| crystal | symmetry | case | experiment | theory | computed band gap [eV] |
|---|---|---|---|---|---|
| ordered Cd₀.₆Mg₀.₄Se | Imm2 | - | - | DFT-HSE06 | 2.2 |
| Ag2 Br2 Hg1 I2 | P1 | - | - | DFT-HSE06 | 2.4 |
| Ba1 Pb1 Sr1 | P4/nmm | - | - | GW (G0W0 from r2SCAN) | 0.6 |
| Ir5Ni3 | Cmmm | - | - | MN15-L | 0.0 |
| Al3 In2 N7 Sc2 | I4/mmm | - | - | DFT-r2SCAN | 0.9 |
| CaIrO3-type magnesium metagermanate | - | - | MgGeO3 (Pbca): optical gap 5.68 eV (polycrystal, 295 K, diffuse reflectance) | MN15 | 7.1 |
| Hg2 Pb1 Te4 Zn1 | P-4m2 | - | - | DFT-HSE06 | 0.8 |
| MnPtCu2 | I4/mmm | spins 120° spiral | - | AM05 | 0.0 |